Formula  Space group  Case  experiment  Theory  Remark  Heat of formation [eV per atom]
CdSiN<sub>2</sub>  Cm  -  -  LDA  doubtful: it includes the strain energy of another functional's geometry  -0.40
HfZrNbN<sub>3</sub>  P-3m1  ordered, space group P-3m1, 33% unlike pairs  -  PBE  -  -1.50
Al4P2AsSb  P-42m  -  -  LDA  -  -0.44
SrSi2-type barium silicide  -  -  BaSi2 (Pnma): formation enthalpy = -140 kJ/mol, or -0.484 eV/atom (powder, Knudsen effusion vapour pressures)  PET-OMat-S (machine-learned potential)  -  -0.30
Cu<sub>2</sub>InAlO<sub>4</sub>  P312  -  -  revPBE+D3  doubtful: it includes the strain energy of another functional's geometry  -1.50
CaMn3Te4  P-3m1  -  -  PBE  not the ground state  -0.40
TlNbS<sub>3</sub>  Pnma  -  -  r2SCAN  -  -0.93
CaIn<sub>2</sub>C<sub>2</sub>  P2/m  -  -  r2SCAN  -  0.74
La<sub>2</sub>PbSnO<sub>6</sub>  R-3  -  -  PBEsol  doubtful: it includes the strain energy of another functional's geometry  -2.48
KAlZr<sub>2</sub>O<sub>6</sub>  Amm2  -  -  PBEsol  -  -2.84
Hf2ZrSnS8  R3m  -  -  PBE  -  -0.97
LiCuGa2S4  Aem2  -  -  PBE+D3(BJ)  doubtful: it includes the strain energy of another functional's geometry  -0.84
Ti<sub>3</sub>SiSe<sub>8</sub>  C2/m  -  -  PBEsol  -  -0.79
Ca<sub>2</sub>NbSnO<sub>6</sub>  Pmm2  -  -  SevenNet-l3i5 (machine-learned potential)  -  -2.37
Ta<sub>3</sub>VS<sub>10</sub>  P4mm  -  -  PBEsol  doubtful: it includes the strain energy of another functional's geometry  -0.44
SnHfSi<sub>2</sub>O<sub>8</sub>  Cm  -  -  WC  doubtful: it includes the strain energy of another functional's geometry  -2.53
Mg<sub>2</sub>TiB<sub>6</sub>  C2/m  -  -  MACE-MPA-0 (machine-learned potential)  -  -0.46
HfSnTe2Se2  C2  -  -  PBE  -  -0.45
ordered CuS<sub>0.5</sub>Se<sub>0.5</sub>  P3m1  -  -  MACE-MPA-0 (machine-learned potential)  -  -0.17
Ti<sub>4</sub>Al<sub>2</sub>CP  P-3m1  -  -  TPSS  doubtful: it includes the strain energy of another functional's geometry  -0.70
AuInCr<sub>4</sub>S<sub>8</sub>  F-43m  FM ordering  -  r2SCAN  doubtful: it includes the strain energy of another functional's geometry  -0.93
CdSiO3  R32  -  CdSiO3 (phase not stated): formation enthalpy = -284.5 kcal/mol (298 K)  r2SCAN  -  -2.03
TaNb2AsO10  Pm  -  -  PBEsol  -  -2.26
TaMoN2  P-3m1  -  -  PW91  doubtful: it includes the strain energy of another functional's geometry  -0.91